EuC2 (C2/c): calculated and measured properties

Volume. Calculations give 16.91 Å³/atom with r²SCAN. Experiment gives 18.70 Å³/atom (298 K, diffraction).

Net moment. Calculations give 0 μB/atom with r²SCAN. Measurements give 2.233 μB (saturation moment per atom, ceramic, 2.5 K, vibrating sample magnetometry up to 14 T).